DFT results

formula	symmetry	system	method	remark	result	experiment
AsMn₂PS₆	-	free-standing 2D crystal, +3% biaxial strain in its plane	DFT-PBEsol	doubtful	energy relative to the unstrained cell 16.06 meV/atom; mean in-plane stress, positive in tension 2.897 N/m	-
trigonal Te	P3₁21	-	DFT-PBEsol	-	lowest optical phonon at the zone centre (negative if imaginary) 80.80 cm⁻¹	-
Sb₂SeTe	P3m1	+2% biaxial strain in the (0001) plane, other dimensions held	r²SCAN+D4	doubtful: the gap is so narrow that the bands may be crossed or inverted	calculated smallest direct gap 0.163 eV	-
Al₃As₄In	P4̄3m	+0.5% uniaxial strain along [110]	GFN1-xTB (tight binding)	-	volume 22.6 Å³/atom	-
AsGaLaZn₂	P4/nmm	-	PET-OMat-S (machine-learned potential)	-	shear modulus (Hill average) 22.05 GPa; Young's modulus (Hill average) 59.63 GPa; elastic constant C11 98.31 GPa; elastic constant C12 50.15 GPa; elastic constant C13 50.87 GPa; elastic constant C33 105.0 GPa	-
rock-salt AlN	-	-4.5% biaxial strain in the (110) plane	DFT-PBE	-	volume 7.8 Å³/atom	unstrained AlN (P63mc): volume 10.43 Å³/atom (diffraction)
FeNaO₂	C2/m	-2% biaxial strain in the (001) plane	DFT-PBEsol	-	volume 10.1 Å³/atom	unstrained FeNaO2 (Pna21): volume 13.60 Å³/atom (diffraction)
Ag2PbSnSe4	I-4	+1.12% shear strain between [110] and [001]	DFT-PBE	-	energy relative to the unstrained cell 0.004 meV/atom; shear stress 0.009 GPa	-
C₄Hf₃Nb₃	P3m1	at 5 GPa	DFT-r2SCAN	-	lattice constant a 3.202 Å; lattice constant c 15.62 Å; density 10.32 g/cm³; mean distance to the nearest neighbour 2.190 Å; shortest distance from C to its first shell of neighbours 2.136 Å; longest distance from C to its first shell of neighbours 2.319 Å	-
2H-Ge	-	-2% biaxial strain in the (0001) plane	GFN1-xTB (tight binding)	-	volume 23.7 Å³/atom	unstrained Ge (Fd-3m): volume 22.63 Å³/atom (diffraction)
α-O₂Te	P4₁2₁2	-	DFT-PBEsol	-	lowest optical phonon at the zone centre (negative if imaginary) 63.84 cm⁻¹; mean electronic relative permittivity 6.148; long-wavelength refractive index (mean over directions) 2.479; birefringence (extraordinary less ordinary index) 0.175	electronic permittivity 5.38 (alpha, tetragonal paratellurite, single crystal, along c, 300 K, FT-IR reflectance), refractive index 2.26 (at 633 nm), size of the birefringence 0.16 (paratellurite, single crystal, at 589 nm)
Cd₂GeO₆Sn	R3	-	DFT-PBEsol	-	shear modulus (Hill average) 80.36 GPa; Young's modulus (Hill average) 208.2 GPa; elastic constant C11 330.8 GPa; elastic constant C12 148.4 GPa; elastic constant C13 108.7 GPa	-
GeSe₂Sn	Pmn2₁	+3.6% biaxial strain in the (010) plane	DFT (LDA)	-	calculated smallest direct gap 0.877 eV	-
δ-AuSn	P63/mmc	-3% biaxial strain in the (11-20) plane	PET-MAD-S 1.6 (machine-learned potential)	without LO-TO splitting	top optical phonon 186 cm-1	-
Sn2Si	Imma	+0.5% uniaxial strain along [010]	DFT-r2SCAN	-	volume 29.7 Å³/atom	-
Co₁₂TaTiW₂	Amm2	+1.5% biaxial strain in the (001) plane	DFT-PBEsol	-	longest distance from Ti to its first shell of neighbours 2.551 Å; strain normal to the (001) plane -0.864 %	-